Calculated properties

crystal, space group, system, theory, remark, result, experiment
Ag1 S2, Cc, -, HSE06, -, calculated widest gap near the Fermi level 2.667 eV; calculated gap between filled and empty levels 2.667 eV, -
Ru1 Si3 Th1 (100), I4mm, film 4.2 angstroms in thickness, r2SCAN, -, surface energy 1.56 J/m2, -
Si3 Sr1 Zn4, P4/mmm, "Ba atom occupying a Sr lattice site, 1/4 substitution", HSE06, -, density of states within about 0.4 eV of the Fermi level 0.178 states/eV per atom, -
lanthanum lutetium oxide, R-3, -, HSE06, -, calculated widest gap near the Fermi level 5.411 eV; calculated gap between filled and empty levels 5.411 eV, "LaLuO3 (Pnma): optical gap = 5.6 eV (at an unstated temperature, on a single crystal)"
Ba1 Ge2 Sn2 (100), I4/mmm, film 9.8 angstroms in thickness, LDA, doubtful, density of states within about 0.2 eV of the Fermi level 0.455 states/eV per atom, -
Ag7 Pd2, P-62m, -, r2SCAN, -, lattice constant a 7.860 Å; lattice constant c 2.838 Å, -
Fe7 Pd1 Pt6, P4/mmm, -, PBEsol, -, energy of formation -0.17 eV/atom, -
In5 Sr1, Cmmm, -, r2SCAN, -, density of states within about 0.2 eV of the Fermi level 0.364 states/eV per atom, -
Sn4Ge3Si5, Pmm2, -, PBEsol, -, density of states within about 0.4 eV of the Fermi level 0.124 states/eV per atom, -
Bi2 Ir1 (001), C2/m, film 5.8 angstroms in thickness, vdW-DF-C09, doubtful: it includes the strain energy of another functional's geometry, surface energy 0.80 J/m2, -
Ge1 Ni5 (010), Cmmm, film 15.5 angstroms in thickness, HISS, -, calculated band gap 0.00 eV, -
ScGe3, Cmcm, -, LDA, -, density of states within about 0.4 eV of the Fermi level 0.354 states/eV per atom, -
Al1 As2 Ga3 Sb2, P1, "neutral Ga vacancy defect (site 1 of 3), 32-atom cell, μi = μi(pure element)", PET-OMat-S (machine-learned potential), -, defect formation energy 2.46 eV, -
gallium tantalate, Cmmm, "F atom occupying an O lattice site (next to 1 Ga and 2 Ta), 1/16 substitution", rMS-RPBEl, doubtful: it includes the strain energy of another functional's geometry, substitution energy 0.25 eV, -
Cu3 Pt2, C2/m, -, r2SCAN+D3(BJ)-ATM, -, density of states within about 0.4 eV of the Fermi level 0.560 states/eV per atom, -
Sb3 Se4, R-3m, -, HSE03, -, density of states within about 0.4 eV of the Fermi level 0.366 states/eV per atom, -